Simulation summary

tetragonal PbPd6Bi (space group P4/mmm)
functional: r2SCAN
cell volume per atom: 17.0 Å³ per atom

Ti3HfCN3 (space group P4/mmm)
functional: PBEsol
cell volume per atom: 10.1 Å³ per atom

tetragonal MnFe3Ga4 (space group P4/mmm)
functional: PET-OMat-S (machine-learned potential)
cell volume per atom: 12.4 Å³ per atom

trigonal ordered Cd0.125Mg0.375Zn0.5Se (space group P3m1)
functional: HSE06
cell volume per atom: 25.0 Å³ per atom

monoclinic ordered Mg0.5Cd0.25Zn0.25S (space group Cm)
functional: r2SCAN
cell volume per atom: 22.4 Å³ per atom

cubic Sr2WInO6 (space group Fm-3m)
functional: PBEsol
cell volume per atom: 13.4 Å³ per atom

rhombohedral Sc2SiO (space group R-3m)
functional: r2SCAN
cell volume per atom: 14.8 Å³ per atom

monoclinic ordered Ga1.5Al0.5NAs (space group Pm)
functional: PET-MAD-S 1.6 (machine-learned potential)
cell volume per atom: 16.4 Å³ per atom

ScCr2Ge2 (space group I4/mmm), -1.5% biaxial strain in the (001) plane
functional: SOGGA
cell volume per atom: 15.2 Å³ per atom

B20 chromium monogermanide, FM configuration
functional: optB86b-vdW
cell volume per atom: 13.4 Å³ per atom

Sb4Te3 (space group R-3m), -1.2% uniaxial strain along [0001]
functional: SCAN+rVV10
cell volume per atom: 31.1 Å³ per atom
measured: unstrained Sb4Te3 (R-3m): volume = 31.50 Å³/atom (293 K, diffraction)

rhombohedral Ga2AlB2N5 (space group R3m), under 3 GPa
functional: r2SCAN
cell volume per atom: 8.9 Å³ per atom

TlSe-type In0.5Ga0.5Te (space group I4/mcm)
functional: optB86b-vdW
cell volume per atom: 29.7 Å³ per atom

triclinic C20H17N3O3 (space group P1)
functional: r2SCAN+D3(BJ)
cell volume per atom: 9.5 Å³ per atom
measured: volume = 10.45 Å³/atom (293 K, diffraction)

tetragonal zirconium monotelluride (space group I41md)
functional: PET-OMat-S (machine-learned potential)
cell volume per atom: 24.3 Å³ per atom
measured: ZrTe (P-6m2): volume = 23.63 Å³/atom (diffraction)

trigonal AuCu3Sn4 (space group P-3m1), [11-20] axis strained uniaxially by -0.5%
functional: PET-MAD-S 1.6 (machine-learned potential)
cell volume per atom: 19.7 Å³ per atom